{"compound": "Ba3O5Ti", "space_group": "P-43m, No. 215", "method": "DFT (PBEsol)", "remark": "without LO-TO splitting", "highest phonon wavenumber at q = 0 (without LO–TO splitting) [cm^-1]": 751}
{"compound": "AlBiO3", "space_group": "C2/m, No. 12", "system": "-1% equibiaxial strain in (001)", "method": "HSE06 hybrid DFT", "calculated minimum direct band gap [eV]": 3.929, "median of the energy distribution of optical transitions [eV]": 7.774}
{"compound": "HfTaTe6Zr", "space_group": "Cm, No. 8", "method": "HSE06+D3(BJ)", "formation enthalpy [eV per atom]": -0.8}
{"compound": "Co2Ni3Ru2", "space_group": "R3m, No. 160", "method": "BEEF-vdW", "calculated VBM–CBM gap [eV]": 0.0}
{"compound": "Br6CsOs", "space_group": "R-3m, No. 166", "system": "under an applied pressure of 1 GPa", "method": "GAM", "magnetization M [μ_B/atom]": 0.4}
{"compound": "ClHSTi", "space_group": "R3m, No. 160", "system": "-1.6% equibiaxial strain in (0001)", "method": "LDA (VWN)", "calculated minimum direct band gap [eV]": 1.510}
{"compound": "post-perovskite Fe2O3", "space_group": "Cmcm", "system": "+2.4% biaxial strain in the (010) plane", "method": "DFT (PBEsol)", "D(E) averaged from about 0.2 eV below to about 0.2 eV above EF [states/eV per atom]": 0.956, "spin polarisation near the Fermi level [%]": -98.35, "highest spin magnetic moment among all atomic sites [Bohr magnetons]": 3.728, "measured": "unstrained Fe2O3 (α, corundum, R-3c): ordered moment = 5 μB (for Fe, approximate, neutron diffraction)"}
{"compound": "BiInSe2", "space_group": "C2/m, No. 12", "method": "PET-MAD-S 1.6 (machine-learned potential)", "average volume per atom [Å^3/atom]": 31}
{"compound": "Au3NbPd4", "space_group": "I4/mmm, No. 139", "method": "r2SCAN meta-GGA", "average volume per atom [Å^3/atom]": 16}
{"compound": "delafossite AgInO2", "space_group": "R-3m, No. 166", "system": "-2% equibiaxial strain in (11-20)", "method": "GAM", "electron band mass [m0]": 0.27}
{"compound": "P6V5", "space_group": "Cmmm, No. 65", "method": "SOGGA", "remark": "doubtful: it includes the strain energy of another functional's geometry", "formation enthalpy [eV per atom]": -0.4}
{"compound": "SnH3Cl", "space_group": "Cmc21", "method": "DD-RSH-CAM", "calculated minimum direct band gap [eV]": 7.727}
{"compound": "CMgTi3", "space_group": "Pm-3m, No. 221", "system": "keeping the MgZr3C lattice", "method": "r2SCAN meta-GGA", "reflectivity at 589 nm [%]": 56.42, "real refractive index (589 nm)": 3.238, "k at 589 nm": 3.430, "real refractive index (193 nm)": 1.018, "k at 193 nm": 1.560}
{"compound": "PtCo2Ni9", "space_group": "P4/mmm", "system": "at 4 GPa", "method": "r²SCAN+rVV10", "magnetization M [μ_B/atom]": 0.9}
{"compound": "GaRh3", "space_group": "Fm-3m, No. 225", "method": "DFT-LDA", "remark": "doubtful", "average volume per atom [Å^3/atom]": 14}
{"compound": "GeHfO4", "space_group": "C2/m, No. 12", "method": "r2SCAN meta-GGA", "average volume per atom [Å^3/atom]": 13, "measured": "GeHfO4 (I41/a): volume = 10.34 Å³/atom (diffraction)"}
{"compound": "AlMo4Ti", "space_group": "C2/m, No. 12", "method": "PET-OMat-S (machine-learned potential)", "average volume per atom [Å^3/atom]": 16}
{"compound": "MoNb2Ni", "space_group": "Fm-3m, No. 225", "method": "r2SCAN meta-GGA", "remark": "doubtful: the cells may be in different spin or electronic states, so their differences needn't come from the stated change", "D(E) averaged from about 0.2 eV below to about 0.2 eV above EF [states/eV per atom]": 1.172, "Fermi-surface average of vF [10⁵ m/s]": 3.275, "modulus of rigidity (Hill average) [GPa]": 61.35, "isotropic Young's modulus in the Voigt–Reuss–Hill (VRH) scheme [GPa]": 167.6, "C11 [GPa]": 269.1, "C12 [GPa]": 178.2}
{"compound": "CoFe3Ni6Pd2", "space_group": "P4mm, No. 99", "system": "+1% equibiaxial strain in (110)", "method": "DFT (PBEsol)", "average volume per atom [Å^3/atom]": 12}
{"compound": "AgLi2Sr", "space_group": "Cmcm, No. 63", "method": "HSE06 hybrid DFT", "calculated VBM–CBM gap [eV]": 0.0}
{"compound": "Cd2Mg4S3Se3", "space_group": "P3m1, No. 156", "method": "DFT (PBEsol)", "orientationally averaged effective hole mass (harmonic average) [m0]": 0.418, "modulus of rigidity (Hill average) [GPa]": 16.14, "isotropic Young's modulus in the Voigt–Reuss–Hill (VRH) scheme [GPa]": 43.99, "C11 [GPa]": 77.34, "C12 [GPa]": 46.05}
{"compound": "Ta3MoN2", "space_group": "P3m1", "system": "+3% biaxial strain in the (0001) plane, other dimensions held", "method": "DFT (PBEsol)", "D(E) averaged from about 0.2 eV below to about 0.2 eV above EF [states/eV per atom]": 0.515, "strain energy [meV/atom]": 39.56, "average of the two in-plane principal stresses (tension taken as positive) [GPa]": 15.56}
{"compound": "RuO4", "space_group": "C2/c", "system": "-3% biaxial strain in the (100) plane, other dimensions held", "method": "rev-vdW-DF2", "remark": "doubtful", "orientationally averaged effective hole mass (harmonic average) [m0]": 2.355}
{"compound": "BSe", "space_group": "P6_3/mmc, No. 194", "method": "LAK", "D(E) averaged from about 0.2 eV below to about 0.2 eV above EF [states/eV per atom]": 0.167, "Fermi-surface average of vF [10⁵ m/s]": 11.24}